rhombohedral GaAl3O6 (R-3), -2% biaxial strain in the (0001) plane | MACE-MPA-0+D3(BJ) (machine-learned potential) | E_strain: 13.36 meV/atom | half-trace of the in-plane stress tensor (compression negative): -11.72 GPa
trigonal Ag3Bi2ScSe6 (P-3m1) | r2SCAN | effective mass of electrons: 0.16 m0
MnFeGe2 (P6/mmm), +1% biaxial strain in the (0001) plane, other dimensions held | PBE | density of states within about 0.4 eV of the Fermi energy: 0.836 states/eV per atom | spin polarization P close to the Fermi level: -18.65 % | maximum atom-resolved spin moment: 1.731 Bohr magnetons
trigonal Ge7Si (P3m1), +1% biaxial strain in the (0001) plane | Tersoff (force field) | volume: 22.6 Å3/atom
hexagonal Zr5Ge3 (P6_3/mcm), +1% uniaxial strain along [0001] | PBE | density of states within about 0.4 eV of the Fermi energy: 0.523 states/eV per atom | uniaxial stress σ (positive in tension): 2.113 GPa
rhombohedral LiSbTe2 (R-3m) | MACE-MPA-0 (machine-learned potential) | volume: 28.7 Å3/atom
rhombohedral MoCu (R-3m) | LDA | calculated band gap: 0.00 eV
ilmenite-type ZnTiO3, +2.4% uniaxial strain along [11-20], other dimensions held | vdW-DF | calculated Eg (direct): 3.112 eV; vs measured: unstrained ZnTiO3 (R-3): band gap 3.1 eV
tetragonal Ba2TiTaO6 (P4/mmm), -2.25% biaxial strain in the (001) plane | vdW-DF-cx | density of states within about 0.2 eV of the Fermi energy: 0.204 states/eV per atom | E_strain: 17.89 meV/atom | half-trace of the in-plane stress tensor (compression negative): -10.13 GPa
monoclinic Na4B2O5 (C2/c) | PBE | a: 10.70 Å | lattice parameter b: 8.069 Å | lattice constant c: 6.410 Å | D_calc: 2.474 g/cm^3 | mean nearest-neighbour (NN) spacing: 1.737 Å | lattice parameter β (conventional cell): 110.0 deg; vs measured: a = 10.618, b = 8.015, c = 6.287 Å (on the paper's own axes)
hexagonal K6CSe (P-6m2) | PBEsol (remark: doubtful) | D_calc: 1.995 g/cm^3
rhombohedral YTlO3 (R32) | PBE | ΔHf: -2.04 eV/atom